DFT results

Formula, Symmetry, System, Theory, Remark, Result, measured
PdNiF6, R-3, -, PBEsol+SOC, -, maximum site-projected spin moment 1.562 Bohr magnetons; magnitude of the largest atomic orbital magnetic moment 0.122 Bohr magnetons, -
CsCoS2, Immm, -, DFT-HSE06, -, maximum site-projected spin moment 2.749 Bohr magnetons, -
FeGa2Se4, I-42m, -, DFT-HSE06, -, maximum site-projected spin moment 3.573 Bohr magnetons, -
FeNbO4, Pnc2, using the ScNbO4 cell parameters, DFT-PBEsol, -, maximum site-projected spin moment 3.893 Bohr magnetons, -
Fr2MnI2Cl4, I4/mmm, -0.5% isotropic strain within the (001) plane, DFT-HSE06, -, maximum site-projected spin moment 3.487 Bohr magnetons; energy relative to the unstrained structure 2.130 meV per atom; mean in-plane stress (negative in compression) 0.381 GPa, -
MnWO4, P-1, -, PBEsol+SOC, not the ground state, maximum site-projected spin moment 4.368 Bohr magnetons; magnitude of the largest atomic orbital magnetic moment 0.015 Bohr magnetons, "MnWO4 (wolframite, monoclinic P2/c): ordered moment = 4.5 μB (for Mn, 9 K, neutron diffraction)"
NaMnSb, P4/nmm, -1% uniaxial strain along [100], DFT (LDA), -, maximum site-projected spin moment 4.486 Bohr magnetons, "unstrained NaMnSb (P4/nmm): ordered moment = 4.08 μB (powder, for Mn, 24 K, neutron diffraction)"
MnNiPdO6, P312, -, B3LYP, -, maximum site-projected spin moment 2.723 Bohr magnetons, -